Calculated properties

compound & symmetry & case & method & computed Eg [eV] & lab value \\
\hline
WZn3N4 & No. 121 & - & HSE & 3.34 & WZn3N4 (Pmn21): band gap 4.0 eV (powder, diffuse reflectance) \\
Pt2FeZr & No. 12 & - & GGA-PBEsol & 0.00 & - \\
GaIn2NaBr4 & No. 10 & - & LDA & 0.58 & - \\
AgBi2PO6 & P2/m & - & HSE & 1.20 & - \\
Hg2ZnAu6Pt3 & No. 35 & ε_biax = -2% in the (100) plane & GAM & 0.00 & - \\
K2CdSnS4 & I-42m & - & BLYP & 2.27 & K2CdSnS4 (monoclinic): band gap 2.2 eV \\
Ti2Zr4O3 & No. 12 & - & GGA-PBEsol & 0.00 & - \\
AlCd2Ca3 & No. 123 & in the Ca3Mg2Al lattice & HSE & 0.00 & - \\
FeLaGe3 & No. 107 & ε_biax = -1.5% in the (001) plane & GGA-PBEsol & 0.00 & - \\
V6Pb2BaO18 & No. 5 & - & HSE & 4.07 & - \\
Al4GaAs2Sb3 & No. 119 & - & TPSS & 1.00 & - \\
WAlSe4 & C2/m & - & GGA-PBEsol & 0.00 & - \\
chromium diarsenide & No. 12 & - & HSE & 0.00 & - \\
Al4MoTi3 & No. 12 & - & HSE & 0.00 & - \\
Ga2AlIn4P7 & Imm2 & - & HSE & 1.98 & - \\
rock-salt VC & Fm-3m & +2.25% shear strain between [110] and [001] & HSE & 0.00 & unstrained VC (NaCl type, Fm-3m): band gap 0 eV (a metal, no gap) \\